Simulation summary

GGA-PBEsol run on Ca2ZnAs2 in Cmc21 finished: average volume per atom = 23.0 Å³ per atom
optB88-vdW run on Mg2Cd3Te5 in I-4m2, ε_[100] = +0.8%, uniaxial finished: calculated smallest direct gap = 1.158 eV; vs measured: Cd0.6Mg0.4Te (alloy, F-43m): band gap 2.35 eV (film, 5 K)
rVV10 run on Sb3AsS2Se4 in Cm finished: polycrystalline shear modulus in the Voigt-Reuss-Hill approximation = 21.81 GPa, isotropic Young's modulus in the Voigt–Reuss–Hill (VRH) scheme = 53.90 GPa, highest zone-center phonon frequency of the computed cell = 216.2 1/cm, polycrystalline Poisson's ratio ν (Hill average) = 0.236
r²SCAN run on Al3GaO6 in Pc, ε_[010] = -1%, uniaxial finished: maximum first-shell bond length around oxygen = 2.174 Å, mean lateral strain ε_lat = 0.238 %
r²SCAN run on AlBNP in P3m1, (0001) in-plane biaxial strain of -0.75% finished: lattice parameter a = 3.134 Å, c = 5.316 Å, ρ = 3.040 g/cm^3, average nearest-neighbor distance ⟨dNN⟩ = 1.767 Å, smallest first-neighbour distance of phosphorus = 1.961 Å, maximum first-shell bond length around phosphorus = 1.961 Å
WC run on Ga2AlBN4 in P-42m finished: calculated smallest direct gap = 2.954 eV
r²SCAN run on ZrRh2Li in P4/mmm, +2.4% shear, axes [110] and [001] finished: lowest Γ-point phonon frequency excluding acoustic modes (imaginary reported as negative) = 120.0 1/cm
GGA-PBEsol run on Pb3SnTe4 in R-3m finished: average volume per atom = 32.8 Å³ per atom
rVV10 run on ZrSnS2Te2 in P3m1, ε_[11-20] = -0.75%, uniaxial finished: average volume per atom = 28.0 Å³ per atom
HISS run on InGa5P5Sb in P3m1 finished: calculated smallest direct gap = 0.758 eV, reciprocal of the direction-averaged inverse hole effective mass = 0.223 m_0
GGA-PBEsol run on CaAl2SnO6 in R3 finished: calculated bandgap energy = 2.58 eV
PBEsol+D3(BJ) run on Cd3HgTe4 in P-43m finished: calculated smallest direct gap = 0.335 eV; vs measured: Cd0.75Hg0.25Te (alloy, F-43m): optical gap 1.15 eV (film, electrodeposited as x = 0.72, annealed at 300 C with Hg loss, optical absorption)
PET-OMat-S (machine-learned potential) run on MnGa in P213, at the lattice parameters of MnSi (remark: without LO-TO splitting) finished: highest phonon wavenumber at q = 0 (without LO–TO splitting) = 383 1/cm
RPA@r2SCAN run on Na3NbS2Se2 in Fmm2 finished: heat of formation = -1.22 eV per atom
Stillinger-Weber (force field) run on Hg3ZnSeSTe2 in Amm2 finished: compression modulus = 54 GPa
r²SCAN run on CoPd3 in P4/mmm finished: D(E) averaged from about 0.2 eV below to about 0.2 eV above EF = 0.943 states/eV per atom, spin polarization near the Fermi level = -61.73 %, highest spin moment of any atom = 2.239 μ_B; vs measured: CoPd3 (phase not stated): ordered moment 2 μB (for Co, neutron diffraction)
GGA-PBEsol run on stannite Cu2HgSnS4, ε_[100] = -1.6%, uniaxial finished: average volume per atom = 20.8 Å³ per atom
r²SCAN run on HgCd4SSe4 in Imm2 finished: average volume per atom = 28.3 Å³ per atom
GGA-PBEsol run on Cd4SSe2Te in Pmm2 finished: vt (polycrystal) = 1.656 km/s, Debye temperature (elastic) = 181.6 K
optB86b-vdW run on TaZrS3Te in P3m1 finished: heat of formation = -1.15 eV per atom
GGA-PBEsol run on tantalum mononitride (TaN) in I41md, (001) in-plane biaxial strain of +2.4% finished: average volume per atom = 11.0 Å³ per atom; vs measured: unstrained TaN (P6/mmm): volume 11.28 Å³/atom (diffraction)
r²SCAN run on Ga5AlP3As3 in P3m1 finished: average volume per atom = 21.5 Å³ per atom
rVV10 run on Ge2SSeTe2 in Pm finished: compression modulus = 21 GPa
r2SCANh run on silicon ditelluride (SiTe2) in I-42d, +1.6% [001] uniaxial strain, lateral dimensions fixed finished: calculated smallest direct gap = 2.279 eV
OFR2 run on Cd2Zn4Se3Te3 in P3m1 (remark: doubtful: the gap is so narrow that the bands may be inverted) finished: reciprocal of the direction-averaged inverse hole effective mass = 0.255 m_0
GGA-PBEsol run on Hf2ZrRh in P4/mmm finished: lowest Γ-point phonon frequency excluding acoustic modes (imaginary reported as negative) = 84.40 1/cm
r²SCAN run on In5As2Sb3 in R3m, (11-20) in-plane biaxial strain of +1.5% finished: average volume per atom = 33.1 Å³ per atom
r²SCAN run on Zn2CdHgS3Se in Amm2, +0.75% biaxial strain in the (100) plane finished: calculated bandgap energy = 0.91 eV
GGA-PBEsol run on Cd3Zn2S3Se2 in R3m finished: electron band mass = 0.10 m_0
r2SCAN+D4 run on Ca2MgO3 in Immm, at a pressure of 4.5 GPa finished: calculated smallest direct gap = 5.130 eV
HSE run on Nb4Mo in I4/m, (001) in-plane biaxial strain of -1% finished: calculated bandgap energy = 0.00 eV
r²SCAN run on Zn5STe4 in I-4m2 finished: electron band mass = 0.13 m_0